First-principles data

In5AlN6 [R3] by r2SCAN meta-GGA → min. optical phonon freq. at Γ (imag. as negative) 92.92 1/cm
ZnV3 [No. 123] by PET-OMat-S (machine-learned potential) → second-order elastic constant C44 45.12 GPa, Poisson's ratio (Hill) 0.348, longitudinal wave velocity of the polycrystalline aggregate 5.729 km s⁻¹, speed of sound (shear waves, polycrystal) 2.766 km s⁻¹, θD from elastic constants 386.5 K
ZnLu2C [No. 194], lattice fixed to that of Sc2ZnC by HSE06 hybrid DFT → DOS within ~0.2 eV of EF 0.461 states/eV per atom
2H-tantalum disulfide, (0001) biaxial strain, ε = +1.5% by r2SCAN+D3(BJ) (remark: without LO-TO splitting) → highest-frequency Γ mode without LO–TO splitting 403 1/cm [experiment: unstrained TaS2 (2H, P63/mmc): highest zone-centre phonon = 404 cm⁻¹ (single crystal, 300 K, Raman spectroscopy)]
MnGa2Se4 (manganese gallium selenide) [No. 82], (001) biaxial strain, ε = -1.2% by B3LYP → highest spin moment of any atom 4.510 μ_B, strain energy 1.117 meV/atom, mean biaxial stress (tension positive) -0.562 GPa [experiment: unstrained MnGa2Se4 (I-4): ordered moment = 4.8 μB (for Mn, neutron powder diffraction at 4.2 and 3 K)]
Sn2Ge2SSe3 [No. 160], +1.5% uniaxial strain parallel to [11-20] by r2SCAN+rVV10 → atomic volume 24 Å3/atom
IrMo [No. 65] by r2SCAN meta-GGA → density 16.04 g/cc, mean NN distance 2.629 Å, lattice parameter along the a axis 6.544 Å, b-axis length 6.566 Å, cell length c 2.777 Å, mean bond length between the Mo site and its 11 nearest neighbours 2.734 Å
SrClBr [No. 166] by GGA-PBEsol (remark: without LO-TO splitting) → highest-frequency Γ mode without LO–TO splitting 173 1/cm